Calculated properties

crystal & symmetry & case & functional & remark & cell volume per atom [Å³ per atom] & measured \\
\hline
tin & R-3m, #166 & - & HISS+SOC & - & 26.8 & Sn (I41/amd): volume 27.06 Å³/atom (298 K, diffraction) \\
ZrMo2SnSe8 & P2/m, #10 & at 2 GPa & r²SCAN+rVV10 & - & 22.2 & - \\
Ti2Ag & Fmmm & - & SevenNet-l3i5 (machine-learned potential) & - & 17.4 & - \\
Pb3LaSe4 & Cmmm & - & MACE-MPA-0 (machine-learned potential) & doubtful: it relaxed to a cell whose proportions differ from the given one's by over 8% & 30.5 & - \\
chalcopyrite AgAlSe2 & I-42d & +0.5% biaxial strain in the (001) plane & AM05 & - & 24.4 & unstrained AgAlSe2 (I-42d): volume 23.83 Å³/atom (diffraction) \\
Cs2Rb2AuBr2Cl & P2/m & - & PBEsol & - & 41.9 & - \\
Cu2HgSnSe2Te2 & P1, #1 & P1 order with 67% unlike pairs & PET-OMAD-S (machine-learned potential) & - & 26.7 & - \\
HfIrIn5 & P4/mmm, #123 & - & HSE06 & - & 21.7 & - \\
La2FeIr4Pb3 & P-4m2 & - & r²SCAN & - & 22.1 & - \\
Zr3TaNb8 & R3m, #160 & +0.5% biaxial strain in the (10-10) plane & PET-OMat-S (machine-learned potential) & - & 20.0 & - \\
BaSBr & C2/m, #12 & - & LDA & - & 29.7 & - \\
Fe3Pt2Ni5 & P3m1, #156 & - & PBEsol & - & 11.9 & - \\
HfVSe2Te2 & Cm & - & r²SCAN+D3(BJ) & - & 25.7 & - \\
La4BiSbSe2 & P2/m & - & SevenNet-l3i5 (machine-learned potential) & - & 32.2 & - \\
Ba2YFe3O8 & P4/mmm, #123 & -0.75% biaxial strain in the (100) plane & PBEsol & doubtful & 11.9 & - \\
Ca6In2O & Fm-3m, #225 & -1% biaxial strain in the (110) plane & r²SCAN & - & 27.0 & - \\
ordered Pt5Se0.5S3.5 & P1, #1 & - & PBEsol & - & 16.7 & - \\
Co3PtCu4 & P2/m & +1.6% biaxial strain in the (001) plane & PBEsol & - & 11.7 & - \\
RuWO5 & Amm2 & -0.75% biaxial strain in the (100) plane & PBEsol & - & 12.6 & - \\
MgCd6S7 & R3m, #160 & - & r²SCAN & - & 25.0 & - \\
PdSnSe4 & P21/c, #14 & - & rVV10 & - & 25.2 & - \\
C6H10Cl4N4Pt & P-1, #2 & at 1.5 GPa & r²SCAN+D3(BJ) & - & 11.3 & C6H10Cl4N4Pt (P-1) at ambient pressure: volume 12.15 Å³/atom (293 K, diffraction) \\
PdCd & Pm-3m, #221 & - & PBEsol+SOC & - & 16.6 & PdCd (P4/mmm): volume 16.64 Å³/atom (diffraction) \\
lead metastannate & I4/mcm, #140 & -0.75% biaxial strain in the (001) plane & HSE06 & - & 13.3 & unstrained PbSnO3 (Fd-3m): volume 15.39 Å³/atom (diffraction) \\